Calculated properties

When neutral antisite Mo on the Ta sublattice in intermetallic NbTaMo2 (I4/mmm) (32-atom simulation cell, -3% equibiaxial strain parallel to (001)) is calculated with RPBE, the DOS within ~0.4 eV of EF is 0.606 states/eV per atom.
When a neutral Al vacancy (site 3 of 3) in GaAl3O6 (R3) (70-atom cell, from the pure elements) is calculated with PET-OMat-S+D3(BJ) (machine-learned potential), the formation energy E_f is 12.0 eV.
When the (110) surface of AgCdSb (F-43m) (4.6 Å film) is calculated with GGA-PBEsol, the average nearest-neighbour interatomic distance is 2.735 Å, the film thickness measured between the outermost atomic centers is 2.576 Å and the closest atom–atom distance is 2.698 Å.
We ran r²SCAN on the neutral Ga vacancy (site 1 of 2) in scandium gallium aluminum nitride (ScGa2Al3N6) (Cm) (36-atom host supercell, chemical potentials taken from the elemental phases) (remark: doubtful: it includes the strain energy of another functional's geometry) and found that its formation energy E_f is 7.4 eV.
When intermetallic Mg14ZnGa (Amm2) is calculated with r²SCAN+D4, the DOS within ~0.4 eV of EF is 0.362 states/eV per atom.
We ran GGA-PBEsol on the (100) surface of RuO2 (P42/mnm) (11.2 Å film) and found that its surface energy γ is 1.7 J m⁻².
We ran EAM (force field) on intermetallic TiMoAl4 (P2/m) (remark: doubtful: it relaxed to a cell whose proportions differ from the given one's by over 8%) and found that its K0 is 53 GPa.
We ran GGA-PBEsol on zinc blende SiGe and found that its volume is 21 A^3/atom.
When intermetallic Ru2PtNi (P4mm) is calculated with GGA-PBE, the ΔEf is 0.0 eV per atom.
When GaAl5N4As2 (P31m) is calculated with PET-OMat-S (machine-learned potential), the volume is 14 A^3/atom.
When a neutral Ge vacancy (site 2 of 2) in GeSi2N4 (Pm) (28-atom cell) is calculated with WC, the total spin magnetic moment of the cell is 4 μ_B and the maximum local spin moment is 0.885 μ_B.
We ran PBE+D3 on a substitutional Cu impurity at the Zn site in magnesium zinc oxide (MgZn3O4) (P-43m) (x_Cu = 16.7%) (remark: doubtful) and found that its calculated largest Eg near the Fermi energy is 0.694 eV. When Mg0.25Zn0.75O (alloy, wurtzite, P63mc) is measured, the band gap is 3.8 eV (film, 300 K, optical absorption).
When hafnium zirconium tantalum selenide (HfZrTaSe6) (P312) is calculated with PET-MAD-S 1.6 (machine-learned potential) (remark: doubtful: it includes the strain energy of another functional's geometry), the ΔEf is -1.3 eV per atom.
We ran PBE+D3 on a sheet of Bi3SbTe6 (Pm) (1 layer) and found that its IP is 5.2 eV.
We ran PBEsol+U on Sr2TiNbO6 (P4/mmm) and found that its DOS within ~0.4 eV of EF is 0.222 states/eV per atom.
When S substituting for C (site 1 of 3) in Ti6C5N (C2/m) (1 in 15) is calculated with r²SCAN, the energy of substitution is 0.1 eV.
We ran SevenNet-0 (machine-learned potential) on the (110) surface plane of tin platinum sulfide (SnPtS4) (Imma) (10.2 Å thick) and found that its surface energy γ is 0.3 J m⁻².
When the (001) surface plane of B1 MgSe (5.4 Å thick) is calculated with HSE06@PBE, the calculated direct band gap is 3.465 eV. As measured, bulk MgSe (zinc blende, F-43m) has a band gap of 4.05 eV (300 K).
When Y4Sc2AlInN8 (Pm) is calculated with GGA-PBE, the Al–neighbour distance averaged over the 6 closest atoms is 2.228 Å and the In–neighbour distance averaged over the 6 closest atoms is 2.348 Å.
When a substitutional As impurity at the Si site in strontium silicide (SrSi2) (P4132) (sublattice concentration 1/16) is calculated with r²SCAN, the unit-cell edge length a is 6.566 Å, the average nearest-neighbor distance at the 3-coordinate dopant site is 2.519 Å and the volume change per atom is 1.050 %.
We ran GGA-PBE on HgCdSSe (P3m1) (remark: doubtful: so small a gap may close between the k-points) and found that its calculated band gap Eg is 0.0 eV.
We ran r²SCAN on intermetallic Mn3Fe2Pt3Ni4 (Pm) (remark: not the ground state; doubtful: it includes the strain energy of another functional's geometry) and found that its ΔEf is -0.2 eV per atom.
When neutral antisite In on the Na sublattice in InNaOS (Pmm2) (periodic cell with 32 atoms) is calculated with GGA-PBEsol, the calculated largest Eg near the Fermi energy is 0.488 eV and the calculated HOMO-LUMO gap is 0.488 eV.
We ran GGA-PBE on intermetallic Pt12Pd2Au (C2/m) and found that its Pd–neighbour distance averaged over the 12 closest atoms is 2.813 Å and its Au–neighbour distance averaged over the 12 closest atoms is 2.817 Å.
We ran LDA on a two-dimensional crystal of alpha-MgCl2 (2-layer) and found that its IP is 8.6 eV.
When the (001) surface plane of monoclinic NbAlO4 (18.5 Å thick) is calculated with GGA-PBEsol, the IP is 6.9 eV.
We ran r²SCAN+D3(BJ) on the (110) surface of Li2ClF (P4/mmm) (11.9 Å film) (remark: doubtful: the cells may differ in a second way, such as a distortion that only some of them made, so their differences needn't come from the stated change) and found that its calculated band gap Eg is 7.2 eV.
When hafnium zirconium nitride (HfZr2N3) (P-3m1) is calculated with GGA-PBE, the ΔEf is -1.8 eV per atom.
When Si2N2O (Cmc21) is calculated with GGA-PBE, the unit-cell edge length a is 8.963 Å, the b-axis lattice constant is 5.549 Å and the length of lattice vector c is 4.897 Å. In experiments on it, a = 8.871, b = 5.491, c = 4.85 Å (diffraction, on the paper's own axes).
When a substitutional Zn impurity at the Ag site in chalcopyrite InAgSe2 (I-42d) (sublattice concentration 1/8) is calculated with GGA-PBE, the energy of substitution is -0.2 eV.
We ran PBEsol+D3(BJ)-ATM on the neutral Se vacancy in a sheet of hafnium selenide (HfSe2) (36-atom supercell, Hf-rich conditions) (remark: doubtful: it includes the strain energy of another functional's geometry) and found that its formation energy E_f is 1.3 eV.
We ran r²SCAN on the (110) surface plane of B3 ZnO (11.3 Å thick) and found that its conduction band minimum below the vacuum level is 4.6 eV. In the lab, ZnO (P63mc) shows an electron affinity of 4.2 eV.